Compound & Symmetry & Case & Functional & Computed lowest direct band-gap energy E$_{dir}$ [eV] & expt. \\
\hline
AlN & P63/mmc & at 1.5 GPa & HSE06@PBE & 3.941 & AlN (F-43m): smallest direct gap 5.93 eV (film, spectroscopic ellipsometry) \\
wurtzite GaP & - & - & DFT (LDA) & 1.270 & GaP (wurtzite, P63mc): band gap 2.13 eV (nanostructure, 4 K) \\